{"compound": "Cd7S5Se2", "space_group": "R3m, no. 160", "system": "-4.5% (0001) biaxial strain, out-of-plane dimension fixed", "method": "DFT-PBE", "energy difference ΔE with respect to the unstrained lattice [meV atom⁻¹]": 44.45, "mean in-plane normal stress in the tension-positive convention [GPa]": -6.314}
{"compound": "copper cadmium nitride (Cu2Cd2N)", "space_group": "P4/mmm, no. 123", "method": "DFT-PBE", "a [Å]": 3.893, "lattice parameter c [Å]": 5.339, "crystallographic density Dx [g/cm³]": 7.508, "⟨dNN⟩ [Å]": 2.253}
{"compound": "NdB6", "space_group": "Pm-3m", "measured": "volume = 10.05 Å³/atom (diffraction)", "method": "DFT-r2SCAN", "V/N [A^3/atom]": 10.1}
{"compound": "SrTiO3", "space_group": "Amm2", "system": "-1.5% uniaxial strain along [001]", "measured": "unstrained SrTiO3 (Pm-3m): volume = 11.91 Å³/atom (diffraction)", "method": "DFT-r2SCAN", "remark": "doubtful", "V/N [A^3/atom]": 11.9}
{"compound": "BaSr3F8", "space_group": "Pm-3m", "method": "DFT-PBEsol", "remark": "doubtful: it includes the strain energy of another functional's geometry", "formation energy [eV per atom]": -3.94}
{"compound": "GaAl2N2As", "space_group": "P3m1, no. 156", "method": "DFT (LDA)", "computed band gap [eV]": 0.00}
{"compound": "cadmium chloride (CdCl2)", "space_group": "R-3m, no. 166", "measured": "volume = 24.94 Å³/atom (diffraction)", "method": "PET-OMat-S+D3(BJ) (machine-learned potential)", "V/N [A^3/atom]": 25.2}
{"compound": "HfVAsP", "space_group": "Imm2, no. 44", "system": "in the unit cell of TaVAsP", "method": "vdW-DF-cx", "computed band gap [eV]": 0.00}